1. GeSi2 [P3m1]: PBE0 calculated Eg 1.74 eV
2. trigonal Pt₂TlS₃ [No. 164], +0.75% biaxial strain in the (0001) plane: DFT-PBE calculated Eg 0.98 eV
3. tetragonal SiZrO₄ [No. 115], at 3 GPa: GW (G₀W₀@PBEsol) calculated Eg 3.68 eV [experimental value: SiZrO4 (I41/amd) at ambient pressure: band gap 7.1 eV (estimate from synchrotron-excited luminescence spectra)]
4. trigonal MnVPAs [No. 156]: DFT-PBEsol calculated Eg 0.00 eV
5. trigonal ordered In₀.₅Ga₁.₅BN₃ [No. 156]: DFT (LDA) calculated Eg 0.91 eV
6. trigonal TaMoN₂ [No. 164], +1.6% biaxial strain in the (10-10) plane, other dimensions held: DFT-PBEsol calculated Eg 0.00 eV
7. trigonal GaAlNAs [No. 156], +4.5% shear strain between [0001] and [1-100]: DFT-PBE calculated Eg 0.00 eV
8. rutile SnO2 [P42/mnm]: B3LYP calculated Eg 3.07 eV [experimental value: band gap 3.5 eV (approximate)]
9. cotunnite-type barium hydride, +1.2% uniaxial strain along [100]: HSE06@PBE calculated Eg 3.73 eV
10. Cd2HgZn3Te6 [P3m1], P3m1 order with 40% unlike pairs: DFT-PBEsol calculated Eg 0.29 eV
11. orthorhombic Ba₂TiSnO₆ [No. 25], +1.6% uniaxial strain along [001]: DFT-HSE06 calculated Eg 3.57 eV
12. rhombohedral GaAlO₃ [No. 161]: DFT-HSE06 calculated Eg 5.79 eV [experimental value: GaAlO3 (alloy, R-3c): band gap 6.45 eV (film, XPS energy-loss onset)]
13. SnCdO2 [Cm], -1.5% biaxial strain in the (010) plane: r2SCAN0 calculated Eg 2.14 eV
14. K2TaNbO6 [R3m], -2.25% biaxial strain in the (0001) plane, other dimensions held: DFT-r2SCAN (remark: doubtful: the cell may not be fully relaxed) calculated Eg 2.27 eV [experimental value: unstrained KTa0.5Nb0.5O3 (alloy): band gap 3.6 eV]
15. D019 MgCd3 [P63/mmc]: DFT-PBEsol calculated Eg 0.00 eV [experimental value: band gap 0 eV (DO_19, a metal, no gap)]
16. monoclinic zirconium trisulfide (ZrS₃) [No. 11], on the lattice of TiS3: GW (G₀W₀@PBE) (remark: doubtful: the step to a band edge, which was taken from another method's bands, may not hold here) calculated Eg 0.83 eV [experimental value: unstrained ZrS3 (ZrSe3 type, P21/m): optical gap 2.2 eV (optical absorption)]
17. γ-Si3N4 [Fd-3m], +2.4% biaxial strain in the (001) plane: HSE06@PBE calculated Eg 4.22 eV [experimental value: unstrained Si3N4 (c (cubic), Fd-3m): band gap 4.8 eV]
18. monoclinic ordered TiW₀.₅Mo₀.₅Si₂ [No. 6]: WC calculated Eg 0.00 eV
19. tetragonal ordered Hf₀.₇₅Zr₀.₂₅O₂ [No. 111], -0.75% biaxial strain in the (001) plane: HSE06@PBE calculated Eg 6.49 eV
20. trigonal ordered W₀.₅Mo₀.₅SeTe [No. 156], -1.5% uniaxial strain along [11-20]: GW (G₀W₀@PBE) calculated Eg 0.95 eV
21. cubic cuprous oxide (Cu₂O) [No. 224], -0.75% biaxial strain in the (001) plane: GW (G₀W₀@PBE) calculated Eg 1.12 eV [experimental value: unstrained Cu2O (Pn-3m): band gap 2.1 eV (298 K)]
22. tetragonal ordered Ba₀.₅Sr₀.₅HfO₃ [No. 123], at 6 GPa: DFT-r2SCAN calculated Eg 4.31 eV
23. ZrTaC2 [P4/mmm], -1.6% biaxial strain in the (001) plane: DFT-PBE calculated Eg 0.00 eV
24. hexagonal zinc sulfide (ZnS) [No. 186]: HSE06@PBE calculated Eg 3.40 eV [experimental value: ZnS (zinc-blende, F-43m): band gap 3.67 eV (298 K, direct, optical absorption)]